DFT-r2SCAN predicts that monoclinic Bi$_{2}$Ba$_{2}$O$_{2}$S$_{3}$ (C2/m, no. 12) has a volume of 25.0 Å³ per atom.
DFT-HSE06 predicts that tetragonal ordered Hf$_{0.5}$Ti$_{0.5}$Rh$_{3}$ (P4/mmm, no. 123) has a volume of 14.3 Å³ per atom.
r2SCAN+D4 gives orthorhombic AlBNP (Pmm2, no. 25) ((010)-plane biaxial strain: -2%) a volume of 10.8 Å³ per atom.
DFT-HSE06 gives monoclinic Al$_{2}$CuCoPt (Cm, no. 8) a volume of 14.3 Å³ per atom.
DFT-PBEsol predicts that tetragonal lithium potassium tungstate (I$\bar{4}$, no. 82) has a volume of 17.1 Å³ per atom.
DFT (LDA) predicts that Si5C2Ge3 (R3m) (at 4 GPa) has a volume of 15.3 Å³ per atom.
DFT-r2SCAN predicts that Ni3Sn (P63/mmc) (+1.6% biaxial strain in the (10-10) plane) has a volume of 12.8 Å³ per atom. When unstrained Ni3Sn (P63/mmc) is measured, the volume is 12.89 Å³/atom (diffraction).
DFT-PBEsol predicts that TaRh2Al3 (P4/mmm) has a volume of 14.2 Å³ per atom.
N12 gives tetragonal In$_{6}$TiHfSc$_{4}$ (I4/mmm, no. 139) (remark: doubtful) a volume of 20.9 Å³ per atom.
MACE-MPA-0 (machine-learned potential) gives NiSnF6 (R-3) (-2% uniaxial strain along [0001]) a volume of 13.8 Å³ per atom. As measured, unstrained NiSnF6 (R-3) has a volume of 13.18 Å³/atom (diffraction).
r2SCAN+D4+SOC gives monoclinic AuCsSe$_{3}$ (C2/c, no. 15) a volume of 31.8 Å³ per atom. In experiments on it, the volume is 31.67 Å³/atom (diffraction).
PET-MAD-S 1.6 (machine-learned potential) gives monoclinic AlGa$_{4}$In$_{2}$AsSb$_{6}$ (Cm, no. 8) a volume of 29.6 Å³ per atom.
DFT-PBEsol predicts that triclinic CoSc$_{4}$ (P$\bar{1}$, no. 2) has a volume of 20.0 Å³ per atom.
mBEEF gives rhombohedral germanium telluride ((0001)-plane biaxial strain: +1%) (remark: doubtful: the cell may not be fully relaxed) a volume of 27.1 Å³ per atom. As measured, unstrained GeTe (Fm-3m) has a volume of 27.16 Å³/atom (diffraction).
r2SCAN+rVV10 gives rhombohedral NaNCO (R3m, no. 160) (external pressure of 5 GPa) a volume of 11.9 Å³ per atom. In the lab, NaNCO (R3m) at ambient pressure shows a volume of 13.93 Å³/atom (diffraction).
DFT-HSE06 gives orthorhombic GaNi$_{2}$Y$_{2}$ (Immm, no. 71) ((001)-plane biaxial strain: -0.75%) a volume of 18.3 Å³ per atom.